DFT results

| formula | symmetry | case | observed | functional | average volume per atom [Å^3/atom] |
|---|---|---|---|---|---|
| PdCo$_2$ | P$\bar{6}$m2, hexagonal | - | - | DFT (PBE) | 12.6 |
| ordered Cd$_{0.25}$Zn$_{0.75}$S | P3m1, trigonal | uniaxial strain ε = +1.2% along [1$\bar{1}$00] | - | PET-OMat-S (machine-learned potential) | 21.7 |
| In4P2AsSb | R3m | - | - | PET-MAD-S 1.6 (machine-learned potential) | 28.5 |
| In2GaAs2Sb | P3m1 | - | - | PET-OMAD-S (machine-learned potential) | 28.5 |
| Ce2SbBi | R-3m | - | - | DFT (PBEsol) | 31.5 |
| Na$_2$NiAs$_2$ | Cmcm, orthorhombic | - | - | PET-OMat-S (machine-learned potential) | 21.2 |
| rhombohedral germanium telluride | - | - | GeTe (Fm-3m): volume = 27.16 Å³/atom (diffraction) | PET-MAD-S 1.6 (machine-learned potential) | 27.8 |
| alpha-cesium chloride | Pm$\bar{3}$m, cubic | at a pressure of 1 GPa | CsCl (Pm-3m) at ambient pressure: volume = 34.84 Å³/atom (diffraction) | MACE-MPA-0 (machine-learned potential) | 35.1 |
| rutile (titanium dioxide) | - | - | volume = 10.40 Å³/atom (diffraction) | DFT (PBEsol) | 10.4 |
| hcp rhodium | - | - | Rh (Fm-3m): volume = 13.75 Å³/atom (diffraction) | DFT-LDA | 13.3 |
| Co$_{15}$Al$_4$ | P4/mmm, tetragonal | -3% (001) biaxial strain | - | SevenNet-l3i5 (machine-learned potential) | 11.5 |
| Nb3W3C5 | Cm | - | - | DFT (PBE) | 11.7 |